Computed values

Task: estimate the rigid-ion Morse (force field) result for titanite-type CaGe2O5 (C2/c) (-2% biaxial strain in the (001) plane).
Answer: volume per atom 11.5 Å^3/atom
In experiments on unstrained CaGe2O5 (P1), the volume is 11.28 Å³/atom (diffraction).